Computed values

With HSE06 hybrid DFT, we obtain for CaCd4Zn2 (I4/mmm) a cell volume per atom of 21 Å^3/atom.

Calculations on SrZn2Y (Fm-3m) with PET-OMat-S (machine-learned potential) yield a cell volume per atom of 26 Å^3/atom.

Calculations on Ge2Si (P3m1) ((0001) biaxial strain, ε = -0.75%) with GFN1-xTB (tight binding) yield an elastic strain energy of 1.281 meV atom⁻¹ and a ⟨σ_∥⟩ (tension positive) of -1.174 GPa.

With GGA-PBEsol, we obtain for Sc2OS (R-3m) (remark: doubtful) a basal-plane resistivity due to electron-phonon scattering at room temperature of 56.44 micro-ohm cm, a ρ_ph(300 K) along c of 129.6 micro-ohm cm, a λ_e-ph of 0.176 and a mean free path l_e of conduction electrons at room temperature of 9.329 nm.

Calculations on ordered Ga0.2Al0.8N (I4/m) (at 4 GPa) with r2SCAN meta-GGA (remark: without LO-TO splitting) yield a highest optical phonon frequency at Γ of 732 1/cm.

With PET-OMAD-S (machine-learned potential), we obtain for ordered InP0.25Sb0.75 (R3m) ((0001) biaxial strain, ε = -3%) an elastic strain energy of 16.09 meV atom⁻¹ and a ⟨σ_∥⟩ (tension positive) of -2.749 GPa.

With r2SCAN meta-GGA, we obtain for TiNb2B4 (Immm) a λ_e-ph of 0.197 and a mean free path l_e of conduction electrons at room temperature of 20.20 nm.

Calculations on tetragonal CdAg2I4 (I-42m) with GFN1-xTB (tight binding) yield a cell volume per atom of 38 Å^3/atom.

Calculations on SrPt3Ag2 (P6/mmm) with GGA-PBEsol yield an intrinsic resistivity at 300 K of 15 micro-ohm cm.

With PET-OMat-S (machine-learned potential), we obtain for L12 yttrium trialuminide (Pm-3m) a formation enthalpy of -0.4 eV per atom. In the lab, YAl3 (P63/mmc) shows a formation enthalpy of -186 kJ/mol (give or take 0.019, at 298 K, by high-temperature Calvet calorimetry).

With HSE06 hybrid DFT, we obtain for ordered SnSi1.5Ge0.5C2 (R3m) (at 1.5 GPa) a cell volume per atom of 14 Å^3/atom.

Calculations on Mg2AgAlSe4 (I-42m) ((001) biaxial strain, ε = +2.4%) with AM05 yield a computed lowest direct bandgap of 1.753 eV.

With GGA-PBEsol, we obtain for Cs2KYNb2O8 (P3m1) a cell volume per atom of 19 Å^3/atom.

With GGA-PBEsol, we obtain for La3In2Ga (P-3m1) (+1.5% uniaxial strain along [11-20], other dimensions held) an electronic density of states near the Fermi level (within about 0.2 eV) of 0.630 states/eV per atom, an elastic strain energy of 1.922 meV atom⁻¹ and a σ_uniaxial (tensile > 0) of 1.388 GPa.

With r2SCAN meta-GGA, we obtain for Ti2PdPtZn2In2 (P-4m2) a cell volume per atom of 16 Å^3/atom.

With MACE-MPA-0 (machine-learned potential), we obtain for LaZnGe (Imma) a modulus of rigidity (Hill average) of 34.03 GPa, a polycrystalline Young's modulus (Hill) of 86.23 GPa, a Voigt-Reuss-Hill Poisson ratio ν_VRH of 0.267, a polycrystalline P-wave velocity of 4.077 km s⁻¹, a transverse wave speed c_T in a polycrystalline solid of 2.299 km s⁻¹ and a Debye characteristic temperature from elastic data of 264.7 K.